TaMoSe4 (space group P-6m2), +3% uniaxial strain along [11-20] / PBE+D3(BJ) / D(E) averaged from about 0.2 eV below to about 0.2 eV above EF 0.435 states/eV per atom
NaH2AlCO5 (space group Imma), -2% uniaxial strain along [001] / GGA-PBEsol / cell length a 5.600 Å / b-axis length 6.836 Å / unit cell dimension c 10.06 Å / volumetric mass density 2.482 g cm⁻³ / mean nearest-neighbor separation 1.337 Å / minimum first-shell distance around Na 2.316 Å [experiment: NaH2AlCO5 (Imma): a = 5.585, b = 6.759, c = 10.425 Å (diffraction, on the paper's own axes); unstrained NaH2AlCO5 (dawsonite, Imma): density 2.436 g/cm³ (single crystal, measured density)]
InAlO3 (space group R3m) / r2SCAN+rVV10 (remark: doubtful) / reciprocal of the direction-averaged inverse hole effective mass 1.495 m0
Y4InN5 (space group R-3m) / GGA-PBEsol / elastic constant C13 90.57 GPa / elastic constant C33 322.1 GPa / elastic constant C44 95.87 GPa / Poisson's ratio from the Hill-averaged bulk and shear moduli 0.243 / isotropic aggregate VP 6.983 km s⁻¹ / transverse wave speed cT in a polycrystalline solid 4.071 km s⁻¹
AgMgAuSn (space group F-43m) / revPBE / enthalpy of formation -0.20 eV/atom
FePtPdNi (space group Pmmm), -1.2% biaxial strain in the (010) plane / GGA-PBE / atomic volume 13.5 Å^3/atom
paraelectric caesium dihydrogen phosphate / GGA-PBEsol / average electronic part of the relative permittivity 2.452 / zero-frequency electronic refractive index (directional average) 1.566 [experiment: refractive index 1.524 (at 589 nm, greatest principal value, optical microscopy)]
Cu2NCl (space group C2) / r²SCAN / D(E) averaged from about 0.2 eV below to about 0.2 eV above EF 0.412 states/eV per atom / average Fermi velocity 3.716 10⁵ m/s
LiPdGa2 (space group Fm-3m) / GGA-PBEsol / cell length a 6.094 Å / volumetric mass density 7.418 g cm⁻³ / mean nearest-neighbor separation 2.639 Å [experiment: a = 6.055 Å (diffraction)]
WTa3O8 (space group Pmmm), -0.8% uniaxial strain along [100] / GGA-PBE / atomic volume 11.8 Å^3/atom
PbCdSSe (space group R3m), +1.5% biaxial strain in the (0001) plane / vdW-DF-C09 / atomic volume 24.8 Å^3/atom
GeSi7 (space group R3) / PET-OMat-S (machine-learned potential) / atomic volume 18.8 Å^3/atom
La2Ni8InGa (space group P-6m2) / GGA-PBEsol / atomic volume 15.1 Å^3/atom
CaSrMn2O6 (space group P4/mmm) / LAK (remark: not the ground state) / highest spin magnetic moment among all atomic sites 2.834 Bohr magnetons
AsNbSe4 (space group Cmmm) / GGA-PBE / electronic DOS g(EF) 0.264 states/eV per atom
CsRbPb2Br6 (space group P4/mmm), on the lattice of CsRbPb2I6 / GGA-PBEsol / mean nearest-neighbor separation 3.382 Å / average Br-site bond length (2 nearest neighbors) 3.128 Å
Ga2Al2PSb3 (space group P-4m2) / MACE-MPA-0 (machine-learned potential) / elastic constant C44 39.02 GPa / Poisson's ratio from the Hill-averaged bulk and shear moduli 0.291 / empirically predicted hardness HV 4.275 GPa / isotropic aggregate VP 4.635 km s⁻¹ / transverse wave speed cT in a polycrystalline solid 2.518 km s⁻¹ / ΘD (elastic) 277.4 K
Sc2InGaO6 (space group R3), +1.5% shear strain between [0001] and [11-20] / GGA-PBEsol / strain energy 0.606 meV/atom / shear stress component 1.157 GPa
Pd2FeCo (space group Pmm2) / LAK / magnetization M 1.40 Bohr magnetons per atom
caesium platinide (Cs2Pt) (space group P63/mmc) / GGA-PBE / cell length a 5.846 Å / unit cell dimension c 8.238 Å / volumetric mass density 6.278 g cm⁻³ / mean nearest-neighbor separation 3.568 Å [experiment: a = 5.676, c = 9.471 Å (single crystal, 293 K, single-crystal X-ray diffraction)]
dicalcium nitride hydride (Ca2NH) (space group P-3m1), on the lattice of Ca2NF / HSE06@PBE / calculated min. direct gap 3.001 eV
CoNi3Ge2Si2 (space group Pm), +4.5% biaxial strain in the (001) plane / PBE+rVV10L / D(E) averaged from about 0.2 eV below to about 0.2 eV above EF 0.351 states/eV per atom
GeSi3 (space group P2/m), +1.6% biaxial strain in the (001) plane / Tersoff (force field) / atomic volume 21.1 Å^3/atom
YScInN3 (space group I4mm) / PBEsol0 / calculated min. direct gap 2.424 eV
rutile-type iridium(IV) oxide / GGA-PBE / D(E) averaged from about 0.2 eV below to about 0.2 eV above EF 0.476 states/eV per atom
WMoS4 (space group P-6m2), +3% biaxial strain in the (0001) plane / DFT-LDA / atomic volume 17.8 Å^3/atom
dibismuth triselenide (Bi2Se3), 2D sheet / HSE06@PBE / calculated min. direct gap 1.784 eV
MgFeCr4O8 (space group Imm2), -1.5% uniaxial strain along [100] / r²SCAN / magnetization M 0.29 Bohr magnetons per atom
inverse Heusler Mn2CoGe, +1% uniaxial strain along [001] / DFT-LDA / D(E) averaged from about 0.2 eV below to about 0.2 eV above EF 0.851 states/eV per atom / average Fermi velocity 1.258 10⁵ m/s / spin polarization near EF 92.26 % / highest spin magnetic moment among all atomic sites 2.467 Bohr magnetons / strain energy 0.418 meV/atom / σ_uniaxial (tensile > 0) 1.257 GPa
Pb7GeO8 (space group Cm), +2% biaxial strain in the (001) plane, other dimensions held / rev-vdW-DF2 / mean nearest-neighbor separation 2.184 Å / minimum first-shell distance around Ge 1.880 Å / longest Ge–X distance (X = first-shell neighbor) 1.948 Å
zincblende tantalum(IV) carbide / vdW-DF-C09 / atomic volume 13.8 Å^3/atom [experiment: TaC (Fm-3m): volume 11.04 Å³/atom (diffraction)]
BaPd2P2 (space group P4/mmm), on the lattice of BaPd2As2 / GGA-PBE / D(E) averaged from about 0.2 eV below to about 0.2 eV above EF 0.224 states/eV per atom